Computed values

At the BLYP level, L21 YCu2In shows a density of states within about 0.2 eV of the Fermi level of 0.388 states/eV per atom and a mean Fermi velocity of 6.666 10⁵ m/s.
At the r2SCAN+SOC level, Li3MoO3F3 in R3 (-2% biaxial strain in the (0001) plane) shows an energy relative to the unstrained cell of 4.012 meV/atom and a mean in-plane stress, positive in tension of -3.276 GPa.
At the DFT (r2SCAN) level, ZnTiO3 in P-1 (+2% biaxial strain in the (001) plane) shows a lowest optical phonon at the zone centre (negative if imaginary) of 68.97 cm⁻¹, a mean electronic relative permittivity of 3.727 and a long-wavelength refractive index (mean over directions) of 1.931.
At the DFT-PBEsol level, Ba5CaSr2Ta4O18 in P-6, no. 174 shows a mean electron effective mass of 1.19 electron masses.
According to hybrid DFT (HSE06), NbW4Mo in C2/m (at 6 GPa) has a calculated band gap of 0.00 eV.
At the DFT-PBEsol level, Ba2AgCuP2 in P-6m2 shows a lowest optical phonon at the zone centre (negative if imaginary) of 71.33 cm⁻¹.
At the DFT (r2SCAN) level, NaGaSe2 in I-42d, no. 122 shows a static dielectric constant of 8.5.
According to optPBE-vdW, Ti2VMoN2 in Imm2 (-2% uniaxial strain along [001]) has a volume of 12.0 Å³ per atom.
According to PBEsol+DMFT, CuCdHgAs2O8 in P1, no. 1 has a largest lasting moment of a d shell in the paramagnet of 0.854 μB and a largest instantaneous moment of a d shell of 0.938 μB.
According to DFT-PBEsol, Sr3Al2O6 in I4/mmm (+1.6% biaxial strain in the (001) plane) (remark: without LO-TO splitting) has a highest zone-center phonon frequency of 733 cm⁻¹.
According to DFT-PBEsol, AgSnBi in F-43m, no. 216 has a density of states within about 0.2 eV of the Fermi level of 0.353 states/eV per atom, a mean Fermi velocity of 6.221 10⁵ m/s, a shear modulus (Hill average) of 7.79 GPa, a Young's modulus (Hill average) of 22.46 GPa, an elastic constant C11 of 87.75 GPa and an elastic constant C12 of 54.08 GPa.
According to r2SCAN+SOC, Ta3Ru4Cu in Pmmm, no. 47 has a calculated band gap of 0.00 eV.
According to DFT (LDA), RbHgP in P4/nmm, no. 129 has a formation energy of -0.24 eV per atom.
According to hybrid DFT (HSE06), Ru2Pt3Ag in P4/mmm has a calculated band gap of 0.00 eV.
At the DFT (r2SCAN) level, InAl3P3Sb in Pmm2, no. 25 shows a volume of 23.8 Å³ per atom.
According to DFT (r2SCAN), ZnSnSb2 in I-42d (+3.6% biaxial strain in the (001) plane) has an energy relative to the unstrained cell of 16.95 meV/atom and a mean in-plane stress, positive in tension of 2.292 GPa.
According to rVV10, TiSnPt3Se10 in P3m1, no. 156 (P = 1.5 GPa) has a volume of 22.4 Å³ per atom.
According to hybrid DFT (HSE06), NaLi2Sb in Fm-3m, no. 225 has a calculated smallest direct gap of 2.463 eV.
According to DFT (r2SCAN), VPdAl2 in P4/mmm, no. 123 has a formation energy of -0.51 eV per atom.
At the SOGGA level, mercuric telluride in F-43m, no. 216 (biaxially strained by -1.2% in the (001) plane) (remark: without LO-TO splitting) shows a highest zone-center phonon frequency of 116 cm⁻¹. In experiments on HgTe (zinc blende, F-43m), the highest zone-centre phonon is 116 cm⁻¹ (film, 1.5 K, resonant Raman scattering).
According to DFT (r2SCAN), BaSrCaTeO6 in Cm has a bulk modulus of 119 GPa.
At the RPA@r2SCAN level, Ti2MnB2 in Cmmm, no. 65 shows a formation energy of -0.74 eV per atom.
At the hybrid DFT (HSE06) level, InAl4NAs4 in Imm2, no. 44 shows a formation energy of -0.49 eV per atom.
According to DFT-PBEsol, Sc3RuCu2 in P4/mmm, no. 123 has a lowest optical phonon at the zone centre (negative if imaginary) of 98.48 cm⁻¹, a resistivity from phonons at 300 K (in the basal plane) of 15.88 μΩ cm, a resistivity from phonons at 300 K (along c) of 12.00 μΩ cm, an electron-phonon coupling constant λ of 0.302 and an electrons' mean free path at 300 K of 7.481 nm.